Simulation summary

When Li2RhGa [F-43m] ((001) in-plane biaxial strain of +1.2%) is calculated with rev-vdW-DF2, the V/N is 13.5 Å^3/atom. When unstrained Li2RhGa (F-43m) is measured, the volume is 13.72 Å³/atom (diffraction).